First-principles data

Calculations on hexagonal yttria (space group No. 164) with optB88-vdW yield a calculated minimum direct band gap of 4.607 eV. In experiments on Y2O3 (cubic, Ia-3), the band gap is 5.6 eV. Calculations on In2SeS (space group No. 160) with PBE+D3 yield a calculated minimum direct band gap of 0.562 eV. With GGA-PBEsol, we obtain for a CaZn2AsSb(11-20) slab (space group No. 156) (film thickness 4.3 Å) a calculated minimum direct band gap of 1.554 eV. With PBE+D3(BJ), we obtain for a Ga4AlP4As(100) slab (space group No. 44) (film thickness 7.8 Å) a calculated minimum direct band gap of 1.671 eV. With GGA-PBEsol, we obtain for α-copper gallium oxide a calculated minimum direct band gap of 1.659 eV. Experimentally, CuGaO2 (Pna21) has a band gap of 1.47 eV (powder, diffuse reflectance absorption edge). Calculations on magnesium germanium nitride (space group No. 166) with HSE03 yield a calculated minimum direct band gap of 3.957 eV. Measurements on MgGeN2 (Pna21) find a band gap of 4.28 eV (film, optical transmittance). With HSE06@PBE, we obtain for a (110)-cut slab of cadmium selenide (about 9 Å thick, with tellurium in place of the outermost selenium) a calculated minimum direct band gap of 1.952 eV. With HSE06@PBE, we obtain for an InGaAlAs3(11-20) slab (space group No. 156) (film thickness 4.1 Å) a calculated minimum direct band gap of 2.494 eV. With HSE03, we obtain for a cubic aluminum nitride(110) slab (space group No. 216) (film thickness 9.3 Å) a calculated minimum direct band gap of 3.821 eV. In experiments on AlN (F-43m), the smallest direct gap is 5.93 eV (film, spectroscopic ellipsometry). With GGA-PBEsol, we obtain for a ScBS3(100) slab (space group No. 119) (film thickness 3.4 Å) a calculated minimum direct band gap of 1.149 eV. With vdW-DF-C09, we obtain for AlSc4N5 (space group No. 87) a calculated minimum direct band gap of 1.092 eV. Calculations on a two-dimensional crystal of Hf3S5Te (space group No. 146) (1L) with HSE06@PBE yield a calculated minimum direct band gap of 2.284 eV. Calculations on a B2Te5(100) slab (space group No. 87) (film thickness 8.0 Å) with GGA-PBEsol yield a calculated minimum direct band gap of 0.891 eV. With DFT-LDA, we obtain for a two-dimensional crystal of ScHO2 (space group No. 36) (2L) a calculated minimum direct band gap of 4.250 eV. With PBE+D3(BJ), we obtain for NbSeSBr2 (space group No. 12) a calculated minimum direct band gap of 0.876 eV. Calculations on a two-dimensional crystal of epsilon-gallium telluride (1L) with HSE06@PBE yield a calculated minimum direct band gap of 2.619 eV. Measurements on GaTe (P63/mmc) find a smallest direct gap of 1.45 eV (film, optical transmission). With GGA-PBEsol, we obtain for the (100) surface of AgAuTe (space group Cmcm) (4.4 Å film) a calculated minimum direct band gap of 2.013 eV. With HSE06 hybrid DFT, we obtain for a CdAs(010) slab (space group No. 61) (film thickness 7.8 Å) a calculated minimum direct band gap of 1.319 eV. With PBE0@PBE, we obtain for a ferroelectric lithium tantalate(11-20) slab (film thickness 10.3 Å) a calculated minimum direct band gap of 6.004 eV. In the lab, bulk LiTaO3 (R3c) shows a smallest direct gap of 4.9 eV (298 K). With HSE06@PBE, we obtain for a Mg3ZnO4(010) slab (space group No. 12) (film thickness 4.5 Å) a calculated minimum direct band gap of 2.333 eV. Calculations on an YAl2N3(110) slab (space group No. 36) (film thickness 10.0 Å) with HSE06@PBE yield a calculated minimum direct band gap of 3.080 eV. Calculations on a HZO(100) slab (space group No. 4) (film thickness 15.3 Å) with GGA-PBE yield a calculated minimum direct band gap of 3.499 eV. Calculations on a sheet of In2TeSe (space group R3m) (2 layers) with HSE06 hybrid DFT yield a calculated minimum direct band gap of 1.545 eV. With GGA-PBE, we obtain for a (11-20)-cut slab of cesium magnesium chloride (about 7 Å thick, orientation given in the ordered crystal's axes, with iodine in place of the outermost chlorine) a calculated minimum direct band gap of 3.444 eV. Calculations on W3MoS6Se2 (space group Cm) with HSE03 yield a calculated minimum direct band gap of 1.867 eV. With r2SCAN meta-GGA, we obtain for a Ga3AsSb2(100) slab (space group No. 44) (film thickness 8.6 Å) a calculated minimum direct band gap of 1.168 eV. With HSE06@PBE, we obtain for a HgZnS2(11-20) slab (space group No. 156) (film thickness 5.9 Å) a calculated minimum direct band gap of 2.804 eV. Calculations on a sheet of NbS2Cl2 (space group C2/m) (1 layer) with HSE06 hybrid DFT yield a calculated minimum direct band gap of 2.680 eV. Calculations on a two-dimensional crystal of Ge2SSe (space group No. 26) (3L) with DFT-LDA yield a calculated minimum direct band gap of 1.004 eV. Measurements on bulk Ge2SSe (alloy, Pnma) find a smallest direct gap of 1.38 eV (polarised absorption and photoreflectance). Calculations on the (11-20) surface of In2AlAsSb2 (space group P3m1) (4.5 Å film) with GGA-PBE yield a calculated minimum direct band gap of 1.495 eV. With GGA-PBE, we obtain for a HgMgSeTe(11-20) slab (space group No. 160) (film thickness 13.5 Å) a calculated minimum direct band gap of 1.004 eV. Calculations on Ga3Al2As5 (space group Imm2) with DFT-LDA yield a calculated minimum direct band gap of 0.628 eV. In experiments on Al0.40Ga0.60As (alloy, F-43m), the band gap is 1.92 eV (film, 296 K, band-edge photoluminescence peak energy, composition by AES).